First-principles data

crystal; symmetry; case; method; remark; result; experiment
TiRh3; Pm-3m; -; PBEsol; -; atomic volume 14 Å^3/atom; volume 13.96 Å³/atom (diffraction)
IrCu; P4/mmm, no. 123; -; r²SCAN; -; "stiffness matrix element C44 107.7 GPa; Drude plasma energy ħω_p averaged over directions 7.614 eV; ħω_p,ab 8.232 eV; Drude plasma energy ħω_p along the c axis 6.195 eV; ⟨ρλ⟩ (orientational average) 4.412 10⁻¹⁶ Ω m²; bulk resistivity × MFP, basal plane 4.009 10⁻¹⁶ Ω m²"; -
VHf3N4; P4/mmm, no. 123; -; PBEsol; -; incompressibility 294 GPa; -
hcp zirconium; -; P = 4.5 GPa; PBEsol; -; computed E_gap 0.0 eV; Zr (P63/mmc) at ambient pressure: band gap 0 eV (a metal, no gap)
antiperovskite CdNi3N; -; -; r2SCAN+rVV10; -; "DOS within ~0.2 eV of EF 0.577 states/eV per atom; Drude plasma energy ħω_p averaged over directions 3.572 eV; ⟨ρλ⟩ (orientational average) 13.76 10⁻¹⁶ Ω m²"; -
WHfC2; P-6m2; -; r²SCAN; -; atomic volume 12 Å^3/atom; -
AlB2-type zirconium diboride; -; [11-20] axis strained by +1.6%, remaining dimensions unchanged; PBEsol; -; "DOS within ~0.2 eV of EF 0.101 states/eV per atom; Drude plasma energy ħω_p averaged over directions 4.314 eV; ⟨ρλ⟩ (orientational average) 23.78 10⁻¹⁶ Ω m²; energy relative to the unstrained structure 4.613 meV per atom; tension-positive uniaxial stress 8.979 GPa"; -
Au3Mo; Fm-3m, no. 225; -; PBEsol; not the ground state; net spin moment 0.1 μB/atom; -
BiRbCs2Cl6; Fm-3m, no. 225; -; r²SCAN; -; atomic volume 39 Å^3/atom; -
rocksalt lithium chloride; -; biaxially strained by +3.6% in the (001) plane, cell otherwise fixed; GW (G0W0@LDA); -; computed E_gap 8.8 eV; unstrained LiCl (NaCl structure, Fm-3m): band gap 9.5 eV (approximate value)
NbTiC2; P4/nmm, no. 129; (2+2) SL; vdW-DF-C09; -; DOS within ~0.4 eV of EF 0.299 states/eV per atom; -
carbon; Fd-3m, no. 227; -2% biaxial strain parallel to (001); PBEsol; -; me* 0.39 m_e; unstrained C (diamond, Fd-3m): electron mass 0.386 m_e (single crystal, conductivity, time-resolved cyclotron resonance)
kotulskite (palladium monotelluride); P63/mmc, no. 194; -2.4% strain applied along the [0001] axis; r²SCAN; -; "DOS within ~0.2 eV of EF 0.483 states/eV per atom; avg. Fermi velocity vF 6.112 10⁵ m/s; Drude plasma energy ħω_p averaged over directions 6.000 eV; ħω_p,ab 5.464 eV; Drude plasma energy ħω_p along the c axis 6.949 eV; ⟨ρλ⟩ (orientational average) 9.376 10⁻¹⁶ Ω m²"; -
rocksalt strontium oxide; Fm-3m, no. 225; biaxially strained by +1% in the (111) plane, cell otherwise fixed; PBEsol+D3(BJ); -; "harmonic mean of the directional hole effective masses 0.816 m_e; energy relative to the unstrained structure 2.281 meV per atom; mean in-plane stress (negative in compression) 2.309 GPa"; -
zircon (ZrSiO4); -; P = 10 GPa; PET-OMAD-S (machine-learned potential); -; incompressibility 257 GPa; ZrSiO4 (zircon, I41/amd) at ambient pressure: bulk modulus 225 GPa
aluminum; -; +1.6% biaxial strain parallel to (111); PBEsol; -; atomic volume 16 Å^3/atom; unstrained Al (Fm-3m): volume 16.41 Å³/atom (diffraction)
rutile magnesium fluoride; -; P = 6 GPa; GW (G0W0@PBE); -; computed E_gap 11.7 eV; MgF2 (P42/mnm) at ambient pressure: band gap 12.2 eV
MgO; Fm-3m; -; PBEsol on HSE06 bands with spin–orbit coupling; -; electron mobility (directional average, 300 K) 293.8 cm2/V·s; electron mobility 10 cm²/(V s) (rocksalt, 300 K, Hall mobility)
antiperovskite K3OI; -; -; MACE-MPA-0 (machine-learned potential); -; "GH 11.04 GPa; E_VRH 27.49 GPa; stiffness matrix element C11 31.15 GPa; stiffness matrix element C12 11.37 GPa; stiffness matrix element C44 11.89 GPa; isotropic Poisson ratio (VRH) 0.245"; -
parascandolaite (potassium magnesium fluoride); -; P = 3 GPa; PBE; -; me* 0.52 m_e; -
ditantalum boride; P-3m1, no. 164; -; r²SCAN; -; formation energy per atom -0.4 eV atom⁻¹; -
calcium cyanamide; R-3m, no. 166; -; GW (G0W0@PBEsol); -; computed E_gap 5.5 eV; -
PtS; P42/mmc; -; LDA; doubtful; harmonic mean of the directional hole effective masses 0.328 m_e; -
ZrHfCN; P4/mmm, no. 123; -; PBEsol; -; atomic volume 12 Å^3/atom; -